crystal	symmetry	system	functional	remark	maximum zone-center phonon frequency (no LO-TO splitting) [1/cm]	experimental value
In3TaS4	I-43m	-	HSE06	without LO-TO splitting	438	-
monoclinic YSc2GaN4	Pm, monoclinic	-	HSE06	without LO-TO splitting	675	-
monoclinic InAlBAs3	Cm, monoclinic	-	PET-OMAD-S (machine-learned potential)	without LO-TO splitting	596	-
trigonal VMoSSe3	P3m1, trigonal	-	rVV10	without LO-TO splitting	403	-
rhombohedral ordered EuSe0.25Te0.75	R-3m, rhombohedral	-	PBEsol	without LO-TO splitting	139	-
tetragonal Cs2SnI3Br	I4mm, tetragonal	-	PBEsol	without LO-TO splitting	121	-
Ti2Se	P63/mmc	-2.4% biaxial strain in the (0001) plane	r²SCAN	without LO-TO splitting	339	-
tetragonal Fr2NbOF5	I4mm, tetragonal	-3% axial strain in the [100] direction	r²SCAN	without LO-TO splitting	888	-
CaNiSi2	R-3m	-	r²SCAN	without LO-TO splitting	339	-
wurtzite ZnSe	P63mc	-	PBEsol+U	without LO-TO splitting	214	ZnSe (zincblende, F-43m): highest zone-centre phonon 207 cm⁻¹ (Raman scattering)
RhCu2Ga	P4/mmm	-	SevenNet-0 (machine-learned potential)	without LO-TO splitting	222	-
Nb8Cu	I4/mmm	-	GFN1-xTB (tight binding)	without LO-TO splitting	178	-
cubic Ni7Hg	Fm-3m, cubic	-	r²SCAN	without LO-TO splitting	299	-
trigonal MoSiGe	P3212, trigonal	+1.5% (0001) biaxial strain, out-of-plane dimension fixed	PBEsol	without LO-TO splitting	347	-
rhombohedral BaMgTe2	R3m, rhombohedral	-	PBEsol+D3(BJ)	without LO-TO splitting	243	-
tetragonal SrTa2Si2C	P4/mmm, tetragonal	-	MACE-MPA-0 (machine-learned potential)	without LO-TO splitting	393	-
BaRhO2	Cmcm	-	MACE-MPA-0 (machine-learned potential)	without LO-TO splitting	501	-
cubic AgIn2	Fm-3m, cubic	at the lattice parameters of CuIn2	LDA	without LO-TO splitting	190	-
β-Sn	I41/amd	+1% uniaxial strain along [100]	HSE06	without LO-TO splitting	125	unstrained Sn (beta-Sn, body-centred tetragonal, I41/amd): highest zone-centre phonon 125.1 cm⁻¹ (300 K, Raman scattering)
orthorhombic IrAl5	Pmmm, orthorhombic	-	PBEsol	without LO-TO splitting	402	-
rhombohedral YGaCO	R-3m, rhombohedral	-	SevenNet-l3i5+D3(BJ) (machine-learned potential)	without LO-TO splitting	603	-
cubic Ca2AgSi	Fm-3m, cubic	-	HSE06	without LO-TO splitting	215	-
tetragonal Na2InGaSe4	I-4, tetragonal	at 1.5 gigapascals	r²SCAN	without LO-TO splitting	261	-
orthorhombic Mg5Y	Cmmm, orthorhombic	-	PBEsol	without LO-TO splitting	234	-
cubic ZrIrCoAl	F-43m, cubic	-	PET-OMat-S (machine-learned potential)	without LO-TO splitting	272	-
rock-salt sodium fluoride	Fm-3m, cubic	(111)-plane biaxial strain: +1.5%	PBEsol	doubtful; without LO-TO splitting	240	unstrained NaF (Fm-3m): highest zone-centre phonon 250.5 cm⁻¹
orthorhombic GaAlIn2SbAs3	Pmm2, orthorhombic	-	PET-OMAD-S (machine-learned potential)	without LO-TO splitting	325	-
CaBiAsO6	P312	-	r²SCAN	without LO-TO splitting	663	-
orthorhombic TaNbPt	Fmmm, orthorhombic	-	PBEsol	without LO-TO splitting	275	-
Cu2MnSiSe4	I-42m	-	HSE06	without LO-TO splitting	418	-
rhombohedral CsMgZnBO3Br2	R3, rhombohedral	-	PBE0	without LO-TO splitting	1272	-
monoclinic LaBrClI	Pm, monoclinic	applied [100]–[010] shear of +1.12%	r²SCAN	without LO-TO splitting	211	-